DFT (PBE) gives Sr2HfZrO6 (space group Pmna) (remark: doubtful: it includes the strain energy of another functional's geometry) an energy relative to the C2/m ordering of 1.182 meV per atom.

DFT (PBEsol) gives In3GaP4 (space group Cmmm) an E_form of 0.0 eV atom⁻¹.

TPSS predicts that Pb6S5Se (space group C2/m) (at 1 GPa) has a volume per atom of 27 Å^3/atom.

PET-OMAD-S (machine-learned potential) predicts that PdAu (space group R-3m, #166) has a volume per atom of 16 Å^3/atom.

DFT (r2SCAN) gives Cd2Zn3SeTe4 (space group R3m, #160) (under 1.5 GPa pressure) a change in cell volume of -2.905 %.

DFT (PBEsol) gives Ga2S2Te (space group I41md) (-3.6% biaxial strain in the (001) plane) an a-axis lattice constant of 6.823 Å, a cell parameter along the c axis of 10.36 Å, a mass per unit volume of 4.563 g/cm^3, a nearest-neighbor distance averaged over all atoms of 2.354 Å, a shortest center-to-vertex distance in the Ga coordination polyhedron of 2.307 Å and a distance from gallium to the furthest atom in its first coordination sphere of 2.542 Å.

PBE+D3(BJ) predicts that WMoS2Se2 (space group Pm, #6) (uniaxial strain ε = +4.5% along [100]) has an εs of 14.

DFT (PBE) predicts that ScSn2BiO6 (space group Imm2, #44) (under 6 GPa pressure) has a calculated minimum direct band gap of 1.039 eV.

r²SCAN+D3(BJ) predicts that W3MoS4Te4 (space group P3m1) has an E_form of -0.5 eV atom⁻¹.

GLLB-SC predicts that a two-dimensional crystal of InBr (indium monobromide) has a calculated band-gap energy of 4.1 eV.

HSE06@PBE predicts that rutile tin(IV) oxide has a calculated minimum direct band gap of 2.752 eV. Experiment gives SnO2 (P42/mnm) a band gap of 3.5 eV (n-type electrode).

PBE+D3(BJ) gives HfZrNb2O8 (space group Pmm2, #25) a mass per unit volume of 7.460 g/cm^3, a nearest-neighbor distance averaged over all atoms of 2.052 Å, an a-axis lattice constant of 3.562 Å, a unit-cell edge length b of 3.565 Å, a cell parameter along the c axis of 10.23 Å and an average distance from the Nb site to its 4 nearest neighbors of 2.041 Å.

r²SCAN+D3(BJ) gives Cd3Br4Cl2 (space group P-1) (-1.2% biaxial strain in the (100) plane) a distance from bromine to the furthest atom in its first coordination sphere of 2.777 Å and an out-of-plane strain normal to (100) of 1.062 %.

DFT (PBE) gives Y2BiTaO7 (space group Imma) an electron band mass of 0.77 mₑ.

PET-OMat-S (machine-learned potential) gives Fe6PtGa (space group P4/mmm, #123) a C44 of 94.31 GPa.

DFT (PBE) predicts that MoWRu4Co2 (space group P-6m2) (+2% biaxial strain in the (0001) plane) has an electronic density of states near the Fermi level (within about 0.2 eV) of 1.155 states/eV per atom, a spin polarisation near the Fermi level of -4.38 %, a largest local magnetic moment (spin contribution) of 1.401 Bohr magnetons, an energy difference ΔE with respect to the unstrained lattice of 15.33 meV per atom and an avg. in-plane stress (+ = tension) of 8.754 GPa.

PBE+U predicts that EuMnSe2 (space group Pnma, #62) has a net magnetic moment μ of 0.0 Bohr magnetons per atom.

rev-vdW-DF2 gives Mn2Sb2Te5 (space group P-3m1, #164) (nonmagnetic calculation) an a-axis lattice constant of 4.026 Å, a cell parameter along the c axis of 16.29 Å, a mass per unit volume of 7.199 g/cm^3 and a nearest-neighbor distance averaged over all atoms of 2.788 Å.

DFT (PBEsol) gives InGa3P3As (space group Cm) (-2% biaxial strain in the (001) plane) an electron band mass of 0.11 mₑ.

DFT (PBEsol) predicts that chalcopyrite cadmium tin diarsenide has an a-axis lattice constant of 6.108 Å, a cell parameter along the c axis of 12.02 Å, a mass per unit volume of 5.645 g/cm^3 and a nearest-neighbor distance averaged over all atoms of 2.628 Å. Experiment gives it a = 6.09, c = 11.94 Å and a density of 5.716 g/cm³ (chalcopyrite, 298 K, X-ray).

DFT (r2SCAN) gives CuAuRe2O8 (space group I-4, #82) a volume per atom of 13 Å^3/atom.

rSCAN gives Fe3Pt2Ni7 (space group Pmmm, #47) a net magnetic moment μ of 1.3 Bohr magnetons per atom.

PBE+U predicts that CoInMnO4 (space group C2/c, #15) has a net magnetic moment μ of 1.0 Bohr magnetons per atom.

DFT (PBEsol) predicts that NdOBr (space group Cmme) (-0.75% uniaxial strain along [100]) has a net magnetic moment μ of 0.0 Bohr magnetons per atom.